HSE06 predicts that a neutral Zn vacancy (site 1 of 3) in MgHgZn3S5 in Cm (30-atom cell) (remark: doubtful: the moment doesn't fit the electron count, so bands are partly filled on this k-mesh) has a theoretical largest energy gap near the Fermi level of 1.777 eV, a theoretical HOMO-LUMO gap of 0.000 eV, a net spin magnetization integrated over the cell of 1 μ_B and a maximum local spin moment of 0.241 μ_B.
PBEsol predicts that InAl2GaO6 in Cm has a directionally averaged hole effective mass (harmonic mean) of 3.175 m0 and an excess enthalpy over a mechanical mixture of Cm InGa3O6 and Cm InAl3O6 of 3.925 meV/atom.
PBEsol predicts that Ni2TlSe2 in I4/mmm has a lattice parameter a of 3.808 angstrom and a cell parameter along the c axis of 13.16 angstrom. In the lab, it shows a = 3.87, c = 13.43 Å (ThCr2Si2-type tetragonal, 300 K, powder XRD).
PBEsol predicts that RhCo2(010) in Immm (3.6 Å film) has a DOS near EF (about ±0.2 eV) of 1.538 states/eV per atom, a spin polarisation in the vicinity of the Fermi level of -58.95 % and a maximum local spin moment of 1.934 μ_B.
PBEsol gives a neutral H interstitial defect (H_i) in Tl2WCl6 in Fm-3m (36-atom cell) (remark: doubtful) a DOS near EF (about ±0.4 eV) of 0.801 states/eV per atom.
r2SCAN predicts that Sn2SSe3 in P2_1/m has a theoretical direct band gap of 1.119 eV.
r2SCAN gives PdNi3Si4 in Pm a ΔEf of -0.46 eV/atom.
PBE gives WTiC2(11-20) in R-3m (4.6 Å film) a work function of 4.25 eV.